First-principles data

HSE06+D3(BJ) gives 4H-SnS2 (P63mc, No. 186) a calculated smallest direct gap of 2.410 eV. As measured, SnS2 (CdI2 type (C6), P-3m1) has a smallest direct gap of 2.88 eV (direct transition, optical absorption). HSEsol gives K2CdSiSe4 (I-42m, No. 121) (constrained to the Ag2CdSiSe4 lattice) a calculated smallest direct gap of 2.681 eV. r²SCAN50 predicts that chalcopyrite-type CuPN2 has a calculated smallest direct gap of 7.052 eV. DFT (PBEsol) predicts that wurtzite ZnTe (P63mc, No. 186) (+3.6% shear deformation between [1-100] and [11-20]) has a calculated smallest direct gap of 1.188 eV. When ZnTe (P63mc) is measured, the band gap is 2.3 eV (nanostructure, micro-photoluminescence of single nanowires at room temperature). DFT (PBEsol) gives BeCd3Te4 (I-42m, No. 121) a calculated smallest direct gap of 1.165 eV. hybrid DFT (HSE06) predicts that MgYCuP2 (P3m1, No. 156) has a calculated smallest direct gap of 1.948 eV and a hole mass (harmonic mean over directions) of 0.261 m_e. hybrid DFT (HSE06) predicts that Ruddlesden-Popper Ba2ZrO4 (-4.5% biaxial (001) strain at constant perpendicular cell length) has a calculated smallest direct gap of 4.953 eV, an energy relative to the unstrained cell of 71.45 meV/atom and a mean in-plane stress, positive in tension of -17.20 GPa. BEEF-vdW predicts that Bi4S3OCl4 (P3m1, No. 156) has a calculated smallest direct gap of 2.067 eV.